Computed values

Y₂ScCu₃O₆ [C2/m] by HSE -> V/N 14 Å³ per atom
Ca₃Pt₂Au [P4/mmm] by HSE -> formation enthalpy -0.9 eV/atom
Cs₂SrSn₂Se₂S₂ [C2/m] by SCAN (remark: doubtful: it includes the strain energy of another functional's geometry) -> E_mix (ref. Cs₂SrSn₂Se₄ and Cs₂SrSn₂S₄, both C2/m) -0.930 meV atom⁻¹
NaBeAs [P6₃/mmc] by LDA -> V/N 18 Å³ per atom [experimental value: volume = 18.85 Å³/atom (diffraction)]
Cr₃WSb₈ [P422], -3.6% biaxial strain in the (110) plane by optB88-vdW -> net magnetization 0.6 Bohr magnetons per atom
TiBr₂Cl [P1] by HLE17 -> theoretical electronic band gap 0.8 eV
α-SnS by HSE -> theoretical electronic band gap 1.3 eV [experimental value: band gap = 1.09 eV (orthorhombic (GeS-type, Pnma), single crystal, 300 K, optical absorption)]
Al₄As₃Sb [Pmm2], +0.5% biaxial strain in the (001) plane by HSE -> theoretical lowest direct band-gap energy E_dir 1.517 eV